First-principles data

Q: What does SevenNet-0 (machine-learned potential) give for nickel digermanide (NiGe2) in Pnnm?
A: The volume is 16.0 Å³ per atom.

Task: estimate the PBEsol result for AuPd2Ni2 in Pmmm (SL with (m, n) = (1, 1)).
Answer: volume 13.5 Å³ per atom

Task: estimate the r2SCAN result for TiSeS in P-4m2 (SL with (m, n) = (2, 2)).
Answer: volume 21.1 Å³ per atom

Q: What does LDA give for TaAsP in Cm?
A: The volume is 16.3 Å³ per atom.

Task: estimate the MACE-MPA-0 (machine-learned potential) result for GaLaTeSe in Pm (SL with (m, n) = (2, 2)).
Answer: volume 27.7 Å³ per atom

In the lab, ZrSi (Pnma) shows a volume of 17.41 Å³/atom (diffraction).
Q: What does PET-MAD-S 1.6 (machine-learned potential) give for α-zirconium monosilicide?
A: The volume is 17.7 Å³ per atom.

Task: estimate the r2SCAN result for InAlNAs in P3m1.
Answer: volume 18.8 Å³ per atom

Task: estimate the optPBE-vdW result for MoVGe4 in Cmmm (SL with (m, n) = (1, 1)).
Answer: volume 15.4 Å³ per atom

Q: What does HSE06 give for GaHg3Sr2Ba2 in Pm (SL with (m, n) = (2, 2))?
A: The volume is 35.4 Å³ per atom.

Q: What does MACE-MPA-0 (machine-learned potential) give for NiCoHf2 in P21/m?
A: The volume is 16.1 Å³ per atom.

Task: estimate the MACE-MPA-0 (machine-learned potential) result for rhombohedral AlBiO3 in R3c.
Answer: volume 11.6 Å³ per atom

Task: estimate the MACE-MPA-0 (machine-learned potential) result for Cd3Zn3Co2Mg4 in R-3m (SL with (m, n) = (1, 1)).
Answer: volume 18.0 Å³ per atom